Calculated properties

Q: What does DFT-r2SCAN give for rock-salt scandium monosulfide?
A: The volume is 17.7 Å³/atom.
In the lab, ScS (Fm-3m) shows a volume of 17.23 Å³/atom (diffraction).

Q: What does DFT-r2SCAN give for AgBr (F-43m)?
A: The volume is 30.4 Å³/atom.
Experimentally, AgBr (Fm-3m) has a volume of 24.07 Å³/atom (diffraction).

Q: What does DFT-PBEsol give for TaRuNiAl (P4mm)?
A: The volume is 13.8 Å³/atom.

Q: What does DFT-PBEsol give for ordered GeS0.5Te0.5 (R-3m)?
A: The volume is 22.2 Å³/atom.

Q: What does r2SCAN+rVV10 give for rock-salt scandium nitride?
A: The volume is 11.4 Å³/atom.
When it is measured, the volume is 10.94 Å³/atom (diffraction).

Task: estimate the DFT-PBEsol result for platinum (Pt).
Answer: volume 15.0 Å³/atom
Experimentally, Pt (Fm-3m) has a volume of 15.08 Å³/atom (diffraction).

Task: estimate the vdW-DF2 result for auricupride (AuCu3).
Answer: volume 15.0 Å³/atom
Measurements on AuCu3 (Pm-3m) find a volume of 13.08 Å³/atom (diffraction).

Task: estimate the SCAN result for cubic Laves phase LaRu2.
Answer: volume 18.6 Å³/atom
In experiments on it, the volume is 19.49 Å³/atom (diffraction).